Simulation summary

With PBEsol, we obtain for BaHfV2O8 (barium hafnium vanadium oxide) (space group P-3m1, no. 164) (biaxially strained by -1% in the (10-10) plane) a calculated band-gap energy of 3.13 eV.

Calculations on La2Ni2Sn intermetallic (space group Immm, no. 71) with HISS+SOC yield a calculated band-gap energy of 0.00 eV.

With DD-r2SCANH, we obtain for osmium(VIII) oxide (space group I-42m, no. 121) (at a pressure of 8 GPa) a calculated band-gap energy of 5.22 eV.

Calculations on ordered Hf0.25Zr0.5Ti0.25N (space group P-6m2, no. 187) with HSEsol yield a calculated band-gap energy of 0.00 eV.

Calculations on ZrTiIr6 (space group P4/mmm) with HSE06 yield a calculated band-gap energy of 0.00 eV.

Calculations on Au2MgSiSe4 (space group I-42m, no. 121) with HISS+SOC yield a calculated band-gap energy of 1.21 eV.

With evGW@r2SCAN, we obtain for W3S5Se (space group P3m1, no. 156) a calculated band-gap energy of 1.54 eV.

With HSE06, we obtain for ordered Ga0.75Al0.25Sb (space group Amm2, no. 38) a calculated band-gap energy of 0.92 eV.

Calculations on TaCu3 (space group P63/mmc) with HSE06 yield a calculated band-gap energy of 0.00 eV.

Calculations on Mo4Ag intermetallic (space group I4/m, no. 87) with HSE06 yield a calculated band-gap energy of 0.00 eV.

With HSE06, we obtain for RuRhAl (space group Cmcm) a calculated band-gap energy of 0.00 eV.

Calculations on Al6GaSb4As3 (space group R3m, no. 160) with r2SCAN yield a calculated band-gap energy of 0.71 eV.

With PBEsol+SOC, we obtain for IrNiCuAl3 intermetallic (space group P4mm, no. 99) a calculated band-gap energy of 0.00 eV.

With r2SCAN, we obtain for ZnBeSeTe (space group Pmm2, no. 25) a calculated band-gap energy of 1.92 eV.

Calculations on Sc3PtCu2 intermetallic (space group P2/m, no. 10) with PBEsol yield a calculated band-gap energy of 0.00 eV.

With TPSSh, we obtain for Cd2CuAs2O8 (space group P-1, no. 2) a calculated band-gap energy of 2.63 eV.

In experiments on CdZn3Se4 (alloy, F-43m), the band gap is 2.46 eV (film, 15 K, photoluminescence). With DD-RSH-CAM, we obtain for CdZn3Se4 (space group R3m) (+2.4% biaxial strain in the (11-20) plane, other dimensions held) a calculated band-gap energy of 1.84 eV.

Calculations on calcium metavanadate (space group C2/m, no. 12) with HISS yield a calculated band-gap energy of 5.18 eV.

Calculations on ordered In0.5Ga0.5S0.75Se0.25 (space group P3m1, no. 156) (at a pressure of 3 GPa) with r2SCAN50 yield a calculated band-gap energy of 3.90 eV.

With LDA, we obtain for Cd4Pt2InAl (space group P-6m2) (on the lattice of Mg4Pt2InAl) a calculated band-gap energy of 0.00 eV.

With HSE06, we obtain for AlB2N3 (space group Cm, no. 8) (at a pressure of 7.5 GPa) a calculated band-gap energy of 3.94 eV.

As measured, unstrained MgSe (zincblende, F-43m) has a band gap of 4.0 eV. With r2SCAN, we obtain for zinc-blende MgSe (space group F-43m) (+1% biaxial strain in the (110) plane) a calculated band-gap energy of 3.21 eV.

With PBEsol+DMFT, we obtain for TiCo4Cu3 (space group I4/mmm) a calculated band-gap energy of 0.00 eV.

Calculations on Ta2MoN3 (tantalum molybdenum nitride) (space group R32, no. 155) (+1% uniaxial deformation along [0001]) with PBEsol+DMFT yield a calculated band-gap energy of 0.00 eV.

Calculations on Y4Zr intermetallic (space group I4/m, no. 87) with r2SCAN yield a calculated band-gap energy of 0.00 eV.

With evGW0@r2SCAN, we obtain for ordered In0.2Al0.8As0.8Sb0.2 (space group Imm2, no. 44) a calculated band-gap energy of 1.76 eV.

With HSE06+D3(BJ), we obtain for selenium disulfide (space group C2, no. 5) (+1% uniaxial deformation along [010]) a calculated band-gap energy of 2.36 eV.

With PBEsol+D3(BJ), we obtain for ordered BeMgS0.5Te1.5 (space group Pmm2, no. 25) a calculated band-gap energy of 1.74 eV.

Calculations on ZrCoNiSi2 (space group I-4m2) (-1% uniaxial strain along [001]) with PBEsol yield a calculated band-gap energy of 0.00 eV.

Calculations on barium sulfite (space group P21/m, no. 11) with LDA yield a calculated band-gap energy of 4.25 eV.

Calculations on Pb4SeS2Te (space group Cmmm) with revM06 yield a calculated band-gap energy of 1.99 eV.

Calculations on ordered Zn0.25Hg0.75Te (space group R3m, no. 160) with HSE12s yield a calculated band-gap energy of 0.37 eV.